Simulation summary

Task: estimate the SevenNet-l3i5 (machine-learned potential) result for Ti2V4Pd3 (Fmm2) (+3% shear, axes [010] and [001]).
Answer: strain energy per atom 2.420 meV/atom and shearing stress 1.751 GPa

Task: estimate the AM05 result for UCo5Si3 (P4/mmm) (+2.25% biaxial strain in the (001) plane, other dimensions held) (remark: doubtful: a control may not isolate what it is meant to, or may not be quite as described).
Answer: density of states N(E) averaged over approximately EF ± 0.2 eV 1.666 states/eV per atom and highest spin magnetic moment among all atomic sites 1.396 μ_B

Q: What does SevenNet-0 (machine-learned potential) give for Rb2SrZn2S4 (C2/m)?
A: The arithmetic mean of the Voigt and Reuss shear moduli is 11.78 GPa, the VRH Young's modulus is 30.07 GPa, the Hill-averaged Poisson ratio is 0.277, the longitudinal wave speed cL in a polycrystal is 3.308 km/s, the transverse elastic wave velocity in the polycrystal is 1.838 km/s and the Debye temperature from elastic constants is 202.2 K.

Q: What does EAM (force field) give for CoNi4Au3 (Cmmm)?
A: The K0 is 141 GPa.

Q: What does DFT-r2SCAN give for hcp Mg (+3% biaxial (0001) strain at constant perpendicular cell length) (remark: doubtful)?
A: The density of states N(E) averaged over approximately EF ± 0.2 eV is 0.363 states/eV per atom and the strain energy per atom is 11.64 meV/atom.

Task: estimate the DFT-r2SCAN result for Hf4C2GeZn (P-6m2).
Answer: atomic volume 16.1 Å3/atom

Task: estimate the DFT-r2SCAN result for CsCl-type RhIn (Pm-3m) (+1.5% uniaxial strain along [111], other dimensions held).
Answer: density of states N(E) averaged over approximately EF ± 0.2 eV 0.592 states/eV per atom, mean Fermi speed 3.885 10⁵ m/s, strain energy per atom 2.849 meV/atom and σ (uniaxial, tension positive) 3.839 GPa

Q: What does DFT-PBEsol give for Ta4Pd (I4/m)?
A: The atomic volume is 17.1 Å3/atom.

Task: estimate the DFT-PBEsol result for Ti3NiS6 (R-3) (uniaxial strain ∥ [1-100]: +1.5%).
Answer: atomic volume 16.1 Å3/atom
In experiments on unstrained Ti3NiS6 (R-3), the volume is 16.95 Å³/atom (diffraction).

Q: What does DFT-PBEsol give for Nb2CoNiSi2 (R-3m)?
A: The formation energy is -0.13 eV atom⁻¹.

Q: What does r2SCAN+rVV10 give for Ge2MnTe4 (R-3m) (+1.5% biaxial strain in the (0001) plane, other dimensions held)?
A: The average distance from each atom to its closest neighbor is 2.779 angstrom, the shortest Mn–neighbor distance in the first coordination shell is 2.786 angstrom and the longest Mn bond length in the first coordination shell is 2.786 angstrom.

Q: What does DFT-HSE06 give for La5Cd2Sn (I4/mcm) (-2.4% isotropic strain within the (001) plane)?
A: The computed band gap is 0.00 eV.

Q: What does DFT-PBEsol give for K3TaSe4 (I-42m)?
A: The lowest Γ-point phonon frequency excluding acoustic modes (imaginary reported as negative) is 15.94 cm-1.

Task: estimate the DFT-PBEsol result for TiAlO3 (R-3) (+1.5% biaxial strain in the (0001) plane).
Answer: magnetic moment 0.20 μB per atom

Task: estimate the EAM (force field) result for Pd2Co3Ni2 (R3m).
Answer: atomic volume 12.4 Å3/atom

Task: estimate the GFN1-xTB (tight binding) result for SiBi4Te7 (P-3m1) (-0.75% isotropic strain within the (0001) plane).
Answer: atomic volume 28.4 Å3/atom